PBEsol gives Hf2 In1 Li1 (space group P4/mmm, No. 123) a density of states within about 0.2 eV of the Fermi level of 0.457 states/eV per atom, a mean Fermi velocity of 3.191 10⁵ m/s, a shear modulus (Hill average) of 38.32 GPa, a Young's modulus (Hill average) of 100.9 GPa, an elastic constant C11 of 116.4 GPa and an elastic constant C12 of 70.48 GPa.

rSCAN gives Au2 Ba1 Ga2 Hf1 (space group P-6m2, No. 187) a density of states within about 0.2 eV of the Fermi level of 0.451 states/eV per atom.

MS2 predicts that Ga1 Hf4 Si1 (space group I422, No. 97) has a density of states within about 0.2 eV of the Fermi level of 0.645 states/eV per atom.

r²SCAN gives C1 Si3 Sn2 (space group Imm2, No. 44) ((100) in-plane biaxial strain of +1.5%) a density of states within about 0.2 eV of the Fermi level of 0.158 states/eV per atom, an energy relative to the unstrained cell of 5.008 meV/atom and a mean in-plane stress, positive in tension of 2.417 GPa.

PBEsol+SOC predicts that C2 Mo3 Sn2 Ti1 (space group P3m1, No. 156) has a density of states within about 0.2 eV of the Fermi level of 0.547 states/eV per atom.

r²SCAN gives CaRu2P2 (space group I4/mmm) a density of states within about 0.2 eV of the Fermi level of 0.256 states/eV per atom.

HSE06 predicts that Ir5 P1 Ti1 (space group P4/mmm, No. 123) (fixed TiPt5P cell) has a density of states within about 0.2 eV of the Fermi level of 0.333 states/eV per atom.

HISS gives C3 Ta1 Zr2 (space group Immm, No. 71) a density of states within about 0.2 eV of the Fermi level of 0.175 states/eV per atom.

rev-vdW-DF2 gives Al2 B1 Ir6 (space group Fm-3m, No. 225) a density of states within about 0.2 eV of the Fermi level of 0.574 states/eV per atom.

HSE06 predicts that Ag2Ni3As (space group R-3m) has a density of states within about 0.2 eV of the Fermi level of 0.433 states/eV per atom.

r²SCAN predicts that Cu2 Ga3 La1 (space group P6/mmm, No. 191) has a density of states within about 0.2 eV of the Fermi level of 0.280 states/eV per atom, a Drude plasma energy (mean over directions) of 5.190 eV, a Drude plasma energy (in the basal plane) of 5.298 eV, a Drude plasma energy (along c) of 4.966 eV, a resistivity times mean free path, ρλ (mean over directions) of 14.65 10⁻¹⁶ Ω m² and a resistivity times mean free path, ρλ (in the basal plane) of 13.96 10⁻¹⁶ Ω m².

PBEsol predicts that Zr4AgSnC2 (space group P-6m2) (remark: doubtful: the average over energy may be far from the value at the Fermi level itself, and can even change the other way) has a density of states within about 0.2 eV of the Fermi level of 0.595 states/eV per atom.

rMS-RPBEl predicts that Hf3 Sc1 Ti2 (space group P-62m, No. 189) has a density of states within about 0.2 eV of the Fermi level of 0.841 states/eV per atom.

SCAN predicts that Al3 Rh1 (space group Pm-3m, No. 221) has a density of states within about 0.2 eV of the Fermi level of 0.278 states/eV per atom and a mean Fermi velocity of 7.105 10⁵ m/s.

PBEsol predicts that Mg1 Pd6 Ta1 (space group P4/mmm, No. 123) has a density of states within about 0.2 eV of the Fermi level of 0.453 states/eV per atom, a shear modulus (Hill average) of 82.92 GPa, a Young's modulus (Hill average) of 216.2 GPa, an elastic constant C11 of 259.9 GPa, an elastic constant C12 of 153.1 GPa and an elastic constant C13 of 145.7 GPa.

HSE06 gives Ga3B2P3Sb2 (space group R3m) (-0.5% biaxial strain in the (0001) plane) a density of states within about 0.2 eV of the Fermi level of 0.091 states/eV per atom, an energy relative to the unstrained cell of 0.633 meV/atom and a mean in-plane stress, positive in tension of -1.002 GPa.

SG4 gives Ga2 Zn1 Zr1 (space group P4/mmm, No. 123) (at a pressure of 1.5 GPa) a density of states within about 0.2 eV of the Fermi level of 0.234 states/eV per atom and a mean Fermi velocity of 9.327 10⁵ m/s.

r²SCAN predicts that Mn2 Se4 Si1 (space group Cmmm, No. 65) has a density of states within about 0.2 eV of the Fermi level of 0.051 states/eV per atom and a largest spin moment on one atom of 4.378 μB.

MS1 gives Ag1 Ba1 Ge3 (space group I4mm, No. 107) a density of states within about 0.2 eV of the Fermi level of 0.226 states/eV per atom.

PBEsol predicts that WC-type NbN (space group P-6m2) (at 2.5 GPa) has a density of states within about 0.2 eV of the Fermi level of 0.124 states/eV per atom, a shear modulus (Hill average) of 233.1 GPa, a Young's modulus (Hill average) of 572.1 GPa, an elastic constant C11 of 619.8 GPa, an elastic constant C12 of 230.1 GPa and an elastic constant C13 of 156.6 GPa. In experiments on NbN (hexagonal epsilon-NbN, P63/mmc) at ambient pressure, the shear modulus is 200.5 GPa (ceramic, 300 K, ultrasonic interferometry). In experiments on NbN (ε, hexagonal, P63/mmc) at ambient pressure, the Young's modulus is 480 GPa.

r²SCAN gives Mn3 Si1 (space group Pm-3n, No. 223) a density of states within about 0.2 eV of the Fermi level of 0.861 states/eV per atom, a spin polarisation near the Fermi level of 57.16 % and a largest spin moment on one atom of 1.789 μB. Experimentally, Mn3 Si1 (Fm-3m) has an ordered moment of 1.72 μB (for Mn, the larger of two Mn sites' moments, at a low temperature, by neutron diffraction, on a single crystal).

HISS predicts that Al4 Ir1 Rh1 (space group C2/m, No. 12) has a density of states within about 0.2 eV of the Fermi level of 0.132 states/eV per atom.

r²SCAN predicts that Al1 Bi3 O1 (space group Pm-3m, No. 221) has a density of states within about 0.2 eV of the Fermi level of 0.617 states/eV per atom.

PBEsol gives SrVO2 (space group R-3m) (on the lattice of CaVO2) a density of states within about 0.2 eV of the Fermi level of 1.037 states/eV per atom, a mean Fermi velocity of 1.130 10⁵ m/s, a spin polarisation near the Fermi level of 78.47 % and a largest spin moment on one atom of 1.839 μB.

r²SCAN predicts that Ag1 Ni1 P1 (space group F-43m, No. 216) (fixed CuNiP cell) has a density of states within about 0.2 eV of the Fermi level of 0.493 states/eV per atom, a mean Fermi velocity of 7.512 10⁵ m/s, a largest spin moment on one atom of 0.000 μB, a Drude plasma energy (mean over directions) of 7.803 eV and a resistivity times mean free path, ρλ (mean over directions) of 6.267 10⁻¹⁶ Ω m².

HSE06 gives Nb1 Ru3 Ta1 W1 (space group P4mm, No. 99) a density of states within about 0.2 eV of the Fermi level of 0.557 states/eV per atom.

AM05 predicts that LaPtPb3 (space group I4mm) has a density of states within about 0.2 eV of the Fermi level of 0.364 states/eV per atom.

LDA gives Cu1 Ni4 Sc1 (space group F-43m, No. 216) (at a pressure of 4 GPa) a density of states within about 0.2 eV of the Fermi level of 0.973 states/eV per atom.

optB86b-vdW predicts that Cu1 Mo5 (space group Cmmm, No. 65) has a density of states within about 0.2 eV of the Fermi level of 1.089 states/eV per atom.

r2SCAN+rVV10 gives Cu2 Mg2 Y1 (space group I4/mmm, No. 139) a density of states within about 0.2 eV of the Fermi level of 0.558 states/eV per atom.

r²SCAN predicts that ScNb2Mg (space group P4/mmm) (remark: doubtful: the average over energy may be far from the value at the Fermi level itself, and can even change the other way) has a density of states within about 0.2 eV of the Fermi level of 1.061 states/eV per atom.

PBEsol predicts that Mg1 Ru2 Ta1 (space group Fm-3m, No. 225) has a density of states within about 0.2 eV of the Fermi level of 0.745 states/eV per atom, a mean Fermi velocity of 4.116 10⁵ m/s, a shear modulus (Hill average) of 98.09 GPa, a Young's modulus (Hill average) of 255.8 GPa, an elastic constant C11 of 346.4 GPa and an elastic constant C12 of 152.7 GPa.